Calculated properties

| compound | space group | case | expt. | theory | average volume per atom [Å³/atom] |
|---|---|---|---|---|---|
| tetragonal CoHgPb₄ | I422 | - | - | DFT (PBEsol) | 24.4 |
| SbB3N4 | P-6m2 | - | - | rVV10 | 11.6 |
| orthorhombic ZrVSiGe | Pmm2 | -2.4% biaxial strain parallel to (001) | - | DFT (PBEsol) | 15.8 |
| GeSiCSn | P3m1 | - | - | PET-MAD-S 1.6 (machine-learned potential) | 18.4 |
| orthorhombic SnCd₂SeTe₂ | Imm2 | - | - | DFT (PBE) | 28.3 |
| hexagonal Ni₃Sb | P6₃/mmc | - | Ni3Sb (Pmmn): volume = 13.02 Å³/atom (diffraction) | DFT (r2SCAN) | 12.6 |
| orthorhombic Au₂SiP₂ | Cmcm | at p = 3 GPa | - | PET-OMAD-S (machine-learned potential) | 18.5 |
| tetragonal BaMnSb₂ | I4/mmm | +2% biaxial strain parallel to (001) | unstrained BaMnSb2 (I4/mmm): volume = 31.22 Å³/atom (diffraction) | DFT (PBEsol) | 29.3 |
| orthorhombic Ca₃SiSe | Imma | - | - | DFT (r2SCAN) | 30.9 |
| MnRhNiPb | F-43m | - | - | DFT (r2SCAN) | 15.5 |
| rhombohedral Mg₂SSe | R3m | - | - | DFT (PBE) | 24.9 |
| rhombohedral TiSiO₄ | R-3m | - | - | SevenNet-l3i5 (machine-learned potential) | 20.6 |
| orthorhombic W₃Re | Immm | uniaxial strain ε = +3% along [001] | - | DFT (PBEsol) | 15.7 |
| orthorhombic TiMo₂WTe₈ | Pmm2 | - | - | rev-vdW-DF2 | 25.6 |
| InN | - | +0.5% biaxial strain parallel to (0001) | unstrained InN (P63mc): volume = 15.39 Å³/atom (diffraction) | GFN1-xTB (tight binding) | 17.5 |
| trigonal GaAlN₂ | P3m1 | - | - | MACE-MPA-0+D3(BJ) (machine-learned potential) | 11.0 |